Calculated properties

Within GGA-PBE, Pt2MnGa (space group I4/mmm) is found to have an average volume per atom of 15.0 Å³ per atom.
Within r²SCAN, trigonal VNb2O4 (space group No. 164) is found to have an average volume per atom of 11.4 Å³ per atom.
Within r²SCAN, cubic perovskite caesium cadmium chloride is found to have an average volume per atom of 29.1 Å³ per atom. When it is measured, the volume is 28.12 Å³/atom (diffraction).
orthorhombic distrontium cuprate (space group No. 71) was studied in r2SCAN+rVV10, where its average volume per atom equals 14.3 Å³ per atom. As measured, it has a volume of 14.54 Å³/atom (diffraction).